Computed values

DFT-PBEsol gives Mn3Al (space group I4/mmm, #139) (under biaxial strain of -1% in the (001) plane) a cell volume per atom of 11.9 Å^3/atom.
CHGNet 0.3.0 (machine-learned potential) predicts that In2GaAlSe6 (space group R3, #146) (uniaxial strain ε = +2% along [0001]) has a cell volume per atom of 24.3 Å^3/atom.
PET-OMat-S (machine-learned potential) gives La2NiLiSb4 (space group P-4m2, #115) a cell volume per atom of 25.0 Å^3/atom.
DFT-PBE predicts that L10 MnGa has a cell volume per atom of 13.5 Å^3/atom.
As measured, CdS (P63mc) has a volume of 25.12 Å³/atom (diffraction). PBE+D3(BJ) predicts that wurtzite cadmium sulphide (space group P63mc, #186) has a cell volume per atom of 25.2 Å^3/atom.
Experimentally, GeS (Pnma) has a volume of 20.48 Å³/atom (diffraction). RPBE predicts that GeS (germanium monosulfide) (space group R3m, #160) (remark: doubtful: it relaxed to a cell whose proportions differ from the given one's by over 8%) has a cell volume per atom of 22.8 Å^3/atom.
DFT-PBEsol gives TaNbN (space group P4/nmm, #129) (under biaxial strain of +1% in the (110) plane) a cell volume per atom of 13.0 Å^3/atom.
In the lab, MgTiO3 (R-3) shows a volume of 10.25 Å³/atom (diffraction). PET-OMAD-S (machine-learned potential) predicts that MgTiO3 (space group P4mm) has a cell volume per atom of 12.1 Å^3/atom.
DFT-PBEsol gives SrAg4BaO4 (space group C2) (remark: doubtful: it relaxed to a cell whose proportions differ from the given one's by over 8%) a cell volume per atom of 17.2 Å^3/atom.
In the lab, GdScO3 (Pnma) shows a volume of 12.47 Å³/atom (diffraction). PET-OMat-S (machine-learned potential) predicts that orthorhombic gadolinium scandate has a cell volume per atom of 12.8 Å^3/atom.
PET-MAD-S 1.6+D3(BJ) (machine-learned potential) predicts that Li2Co3NbO8 (space group R-3m, #166) (uniaxial strain ε = -1% along [1-100]) has a cell volume per atom of 9.4 Å^3/atom.
DFT-PBE gives CoAgSi2 (space group Pmn21, #31) a cell volume per atom of 14.3 Å^3/atom.
PET-OMAD-S (machine-learned potential) gives CuZn2ScSe4 (space group I-42m, #121) (under biaxial strain of -2% in the (001) plane) a cell volume per atom of 22.7 Å^3/atom.
DFT-PBEsol predicts that Sr2TiNbO6 (space group P4/mmm) (-1.5% biaxial strain in the (001) plane) has a cell volume per atom of 12.1 Å^3/atom.
PBE+D3(BJ) gives WNbS3Se (space group P3m1) a cell volume per atom of 18.6 Å^3/atom.
AM05 gives GeSi3O8 (space group C2/m) a cell volume per atom of 8.3 Å^3/atom.
DFT-PBEsol gives Heusler MnCo2Ge a cell volume per atom of 11.3 Å^3/atom.
PBE+D3(BJ) gives VSnSe4 (space group P3m1, #156) a cell volume per atom of 22.6 Å^3/atom.
PET-OMat-S (machine-learned potential) predicts that CuMnV2S7 (space group C2, #5) has a cell volume per atom of 20.3 Å^3/atom.
AM05 predicts that Al3P2As (space group Imm2, #44) (uniaxial strain ε = +1% along [001]) has a cell volume per atom of 21.4 Å^3/atom.
MACE-MPA-0 (machine-learned potential) gives Si2C3 (space group Imma) (at 6 GPa) (remark: doubtful: it relaxed to a cell whose proportions differ from the given one's by over 8%) a cell volume per atom of 9.0 Å^3/atom.
Experiment gives PbBr2 (Pnma) a volume of 30.34 Å³/atom (diffraction). DFT (LDA) gives PbBr2 (lead(II) bromide) (space group P-3m1, #164) a cell volume per atom of 32.1 Å^3/atom.
DFT-PBEsol gives Li2TaNbO6 (space group Fm-3m, #225) (at 10 GPa) a cell volume per atom of 11.6 Å^3/atom.
DFT-PBEsol gives Cd8S7Se (space group P3m1, #156) a cell volume per atom of 25.0 Å^3/atom.
PET-MAD-S 1.6 (machine-learned potential) predicts that Pt4Pb7Sb (space group R3) has a cell volume per atom of 25.5 Å^3/atom.
DFT-PBEsol predicts that SrRu2As2 (space group I4/mmm, #139) has a cell volume per atom of 19.1 Å^3/atom.
MACE-MPA-0 (machine-learned potential) predicts that Cu2Al3 (space group P-3m1, #164) has a cell volume per atom of 14.8 Å^3/atom.
DFT-PBEsol predicts that Zn2SSe (space group R3m, #160) has a cell volume per atom of 20.8 Å^3/atom.
rev-vdW-DF2 gives WMoTe4 (space group P-6m2, #187) (under biaxial strain of +1.5% in the (0001) plane) a cell volume per atom of 26.0 Å^3/atom.
In experiments on K2SnO3 (Pnma), the volume is 17.66 Å³/atom (diffraction). DFT-PBEsol gives K2SnO3 (potassium stannate) (space group Pnma, #62) a cell volume per atom of 17.3 Å^3/atom.
SCAN predicts that PbSn4Se5 (space group I4/mmm) (+2.25% uniaxial strain along [100]) has a cell volume per atom of 27.6 Å^3/atom.
PET-MAD-S 1.6+D3(BJ) (machine-learned potential) predicts that Ga2PN (space group P-4m2, #115) has a cell volume per atom of 15.2 Å^3/atom.